Computed values

compound, symmetry, system, functional, result, expt.
CaMnO3, Pnma, face: (1 0 1), DFT (r2SCAN), surface energy of the lowest termination of (101) 0.86 J/m², -
MgZrO₃ (magnesium zirconate), "R3c, No. 161", -, r2SCAN+rVV10, volume 11.4 Å³ per atom, -
orthorhombic MgSiN2, Pna21, start: r²SCAN, GW (G₀W₀@r2SCAN), theoretical band gap 6.30 eV, "band gap = 5.6 eV (wurtzite-type superstructure, orthorhombic, powder, X-ray absorption and emission spectroscopy)"
Cu₂ZnGeTe₂S₂, "C2, No. 5", "neutral vacant S site, S-rich chemical potentials", r2SCAN+rVV10, formation energy 2.55 eV, -
LaRuGe (lanthanum ruthenium germanide), "P4/nmm, No. 129", temperature: 1200, "PET-MAD, by classical dynamics at 300 K", linear thermal expansion at 300 K in dynamics under a universal potential 8.0 10⁻⁶/K, -
Fe₆AlGe (iron aluminum germanide), "R3̄m, No. 166", (112̄3) facet, DFT (r2SCAN), work function 4.34 eV, -
LiHfAl6, Fm-3m, (110) surface, DFT (r2SCAN), work function 3.88 eV, -
K2NiF4-type Rb₂MgF₄, "I4/mmm, No. 139", -, r2SCAN+rVV10, formation energy -3.42 eV per atom, -
Cs₈Hg₇TcH₈F₄₈, "Cm, No. 8", -, DFT (r2SCAN), density 4.88 g/cm³; energy above competing phases 19 meV/atom; cohesive energy 2.87 eV/atom; states at Fermi level 0.24 per eV per atom, -
Zr₈TaSi₇O₃₂, "I4̄, No. 82", -, PBE0, volume 10.0 Å³ per atom, -
Ag3AsS4, Pmn21, -, DFT (r2SCAN), density 4.84 g/cm³; energy above competing phases -2 meV/atom; cohesive energy 3.06 eV/atom, -
Cd₄Al₆O₁₂Te, "I4̄3m, No. 217", -, DFT (r2SCAN), magnetic moment 0.00 μB per atom, -